DFT results

PBEsol run on Sc, (111) film, ≈8 Å thick, Sc → Ti substitution at the outermost Sc sites (remark: doubtful) finished: vacuum work function = 4.0 eV
PBEsol run on CuAu-ordered GaAlN2, V(N)^{0}, 32-atom supercell finished: total magnetization of the cell = 0.925 Bohr magnetons, largest atomic spin magnetic moment = 0.129 Bohr magnetons
SevenNet-l3i5 (machine-learned potential) run on monoclinic SnGe2SiO8 (space group P2, #3) finished: Voigt–Reuss–Hill shear modulus = 112.1 GPa, isotropic Young's modulus in the Voigt–Reuss–Hill (VRH) scheme = 286.9 GPa, ν (Hill average) = 0.279, polycrystalline P-wave velocity = 7.840 km/s, transverse wave speed c_T in a polycrystalline solid = 4.340 km/s, elastic Debye temperature θ_D = 673.5 K
LDA run on monoclinic Si5GeN8 (space group Cc, #9), B(Si) (site 2 of 5), 1-in-10 replacement (remark: doubtful: the moment doesn't fit the electron count, so bands are partly filled on this k-mesh) finished: total magnetization of the cell = 0.887 Bohr magnetons, largest atomic spin magnetic moment = 0.356 Bohr magnetons
PBEsol run on HfTiN2 (space group P2/m), neutral H interstitial, 24-atom cell finished: density of states N(E) averaged over approximately E_F ± 0.4 eV = 0.360 states/eV per atom
LDA run on trigonal Sn2SiGe3 (space group P3m1, #156), In(Sn) (next to 3 Ge and 1 Si), 1-in-8 replacement finished: substitutional energy = 0.4 eV
PBE+D3(BJ) run on trigonal CuGaSe2 (space group P3m1, #156), Sn(Ga), 1-in-9 replacement finished: density of states N(E) averaged over approximately E_F ± 0.4 eV = 0.156 states/eV per atom
PBEsol run on monoclinic SiC (space group C2/m, #12), (100) surface, film 5.0 angstroms in thickness (remark: doubtful) finished: vacuum work function = 4.5 eV [experimental value: SiC (phase not stated): work function 3.5 eV (apparent (Richardson) work function, thermionic emission)]
HSE06 run on rhombohedral Li2MgMn3O8 (space group R-3m, #166), Fe(Mn), 1-in-6 replacement finished: calculated largest gap near E_F = 3.083 eV, calculated ε(lowest unoccupied) − ε(highest occupied) = 3.083 eV, total magnetization of the cell = 17 Bohr magnetons, largest atomic spin magnetic moment = 2.689 Bohr magnetons
HSE06 run on rhombohedral Ge4TeS3 (space group R3m, #160) (remark: doubtful: it includes the strain energy of another functional's geometry) finished: mixing energy relative to GeTe and GeS in the R3m structure = -118.3 meV/atom
HSE06@PBE run on trigonal CsRbCl2 (space group P-3m1, #164), (10-10) surface, film 12.0 angstroms in thickness finished: CBM depth below vacuum = 1.5 eV
PBEsol run on MgNi2Ga (space group Fm-3m) finished: V/N = 12 Å3/atom
r2SCAN run on monoclinic Sb8S6Te5Se (space group Pm, #6) finished: electron effective mass m* = 0.29 m_0
HSE06 run on TiSnS4, sheet finished: CBM depth below vacuum = 6.1 eV
PBE+D3 run on monoclinic SnSSe (space group C2/m, #12), sheet, number of layers: 2 finished: VBM depth below vacuum = 6.1 eV
PBEsol run on orthorhombic ThNi (space group Pnma, #62), (100) surface, film 13.9 angstroms in thickness finished: density of states N(E) averaged over approximately E_F ± 0.2 eV = 0.957 states/eV per atom
PET-OMat-S (machine-learned potential) run on Rb2PdTe2 (space group Immm), (100) surface, 4.0 Å film finished: surface energy per unit area = 0.4 J m⁻²
PBEsol run on trigonal HfTa2C3 (space group P-3m1, #164) finished: ΔE_f = -0.8 eV/atom
PBEsol run on Ge2SSe, Sb(S) (site 1 of 2) in a sheet, with 25% antimony finished: calculated largest gap near E_F = 0.733 eV, calculated ε(lowest unoccupied) − ε(highest occupied) = 0.000 eV
RPBE run on Ni3S2 (space group R32), (0001) surface, 9.5 Å film finished: density of states N(E) averaged over approximately E_F ± 0.2 eV = 0.946 states/eV per atom
AM05 run on orthorhombic NiSi (space group Pmmn, #59), (010) surface, film 6.5 angstroms in thickness finished: surface energy per unit area = 2.1 J m⁻²
LDA run on WO3 (space group P4/nmm) finished: V/N = 14 Å3/atom [experimental value: volume 13.83 Å³/atom (diffraction)]
LDA run on monoclinic Ga3Al5N8 (space group Cm, #8), C(N) (site 4 of 8), with 12.5% carbon finished: cell length a = 21.22 Å, cell length b = 3.094 Å, length of lattice vector c = 5.449 Å, average distance from the dopant site to its 4 nearest neighbors = 1.972 Å, ΔV/V (per-atom volumes) = 2.025 %
r2SCAN run on tetragonal CuPt (space group P4/mmm, #123) (remark: doubtful: the cell and its end members may not have kept one structure) finished: ΔE_mix vs. Fm-3m Pt and Fm-3m Cu = -155.1 meV/atom